Calculated properties

At the AM05 level, TaNbCo4Al6 (I4/mmm) shows a formation energy from the elements of -0.5 eV per atom.
At the BEEF-vdW level, rhombohedral LaFeO3 (R-3c) (remark: doubtful) shows a formation energy from the elements of -2.4 eV per atom. As measured, LaFeO3 (Pnma) has a formation enthalpy of -1374 kJ/mol (298 K).
At the r2SCAN+D3(BJ) level, Cu2VTeS3 (Cm) shows a formation energy from the elements of -0.5 eV per atom.
According to DFT (PBEsol), In5GaP6 (P-4m2) has a formation energy from the elements of -0.2 eV per atom.